{"formula": "BaTiO₃", "sg": "Amm2", "case": "+2% [010] uniaxial strain", "xc": "AM05", "volume [A^3/atom]": 13, "lab value": "unstrained BaTiO3 (Amm2): volume 12.85 Å³/atom (diffraction)"}
{"formula": "ScAl2N3", "sg": "P3m1", "case": "+2% biaxial strain in the (0001) plane, other dimensions held", "xc": "PBEsol", "strain energy per atom [meV per atom]": 11.53, "average of the two in-plane principal stresses (tension taken as positive) [GPa]": 7.767}
{"formula": "ordered Hg₀.₆Zn₀.₄Se₀.₄Te₀.₆", "sg": "R3m", "case": "+2.4% [112̄0] uniaxial strain", "xc": "PET-OMAD-S (machine-learned potential)", "volume [A^3/atom]": 30}
{"formula": "SnSi₅C₆", "sg": "P3m1", "xc": "MACE-MPA-0 (machine-learned potential)", "stiffness matrix element C44 [GPa]": 107.2}
{"formula": "RbCuMnS2", "sg": "I-4m2", "xc": "PBEsol", "volume [A^3/atom]": 20}
{"formula": "ordered Hf₀.₅Ti₀.₅NF", "sg": "P4̄m2", "xc": "TPSS", "calculated minimum direct band gap [eV]": 2.455}
{"formula": "rhombohedral MoS₂", "case": "(0001)-plane biaxial strain: -1.5%", "xc": "PBE0@PBE", "calculated minimum direct band gap [eV]": 3.168}
{"formula": "anatase TiO₂", "case": "(001)-plane biaxial strain: -2%", "xc": "GFN1-xTB (tight binding)", "calculated minimum direct band gap [eV]": 1.837, "lab value": "unstrained TiO2 (anatase, I41/amd): smallest direct gap 3.5 eV"}